Calculated properties

## rubidium hexachlorostannate (P-3m1)
DFT-PBEsol results
electron effective mass: 0.60 electron masses

## SrBiAsO6 (P312), +2.4% biaxial strain in the (0001) plane
r²SCAN+D3(BJ) results
volume: 14.4 Å³ per atom

## ordered Sr0.75Ca0.25Br2 (I4/mmm), uniaxial strain ε = -1.5% along [001]
evGW0@PBEsol results
theoretical smallest direct gap: 5.953 eV

## Nb2TaIr (P42/mmc)
DFT-HSE06 results
formation energy: -0.58 eV per atom

## W2Al2S5O3 (P1)
DFT-PBEsol results
volume: 15.5 Å³ per atom

## AuSnSb (P3m1), external pressure of 6 GPa
DFT-PBEsol results
volume: 22.7 Å³ per atom

## CaIn2Se4 (I422)
PET-OMAD-S (machine-learned potential) results
lowest optical phonon at the zone centre (negative if imaginary): 32.75 cm⁻¹

## YSc2N (R-3m)
DFT-HSE06 results
formation energy: -0.91 eV per atom

## CoPt8 (I4/mmm), +1.5% biaxial strain in the (001) plane
DFT (LDA) results
density of states within about 0.2 eV of the Fermi level: 1.501 states/eV per atom
spin polarisation near the Fermi level: -34.96 %
largest spin moment on one atom: 2.025 μB

## CaZn2GaSi (I-4m2), at the lattice parameters of CaZn2AlSi
DFT-PBEsol results
phonon-limited resistivity at 300 K: 12.0 μΩ cm

## ordered In0.5Al0.5Cl3 (C2)
rVV10 results
electron effective mass: 0.69 electron masses

## lithium peroxide (P42/mnm), uniaxial strain ε = +0.8% along [100]
DD-RSH-CAM results
theoretical band gap: 9.02 eV
experiment: unstrained LiO (P63/mmc): optical gap = 3.0 eV (powder, 295 K, UV/Vis diffuse reflectance)

## GaAlTeS (P3m1)
GAM results
remark: doubtful
hole mass (harmonic mean over directions): 0.268 m_e

## Au3Cu (Pm-3m), biaxially strained by +2% in the (110) plane
SCAN results
remark: doubtful: the k-mesh, or the interpolation on it, may be too coarse
density of states within about 0.2 eV of the Fermi level: 0.321 states/eV per atom
mean Fermi velocity: 8.679 10⁵ m/s

## CsGaAsH (P3m1)
HLE16 results
mean electronic relative permittivity: 6.556
long-wavelength refractive index (mean over directions): 2.560

## Ti2MoNbC4 (P4mm)
DFT-PBEsol results
density of states within about 0.2 eV of the Fermi level: 0.361 states/eV per atom
shear modulus (Hill average): 204.7 GPa
Young's modulus (Hill average): 501.2 GPa
elastic constant C11: 566.0 GPa
elastic constant C12: 222.6 GPa
elastic constant C13: 121.8 GPa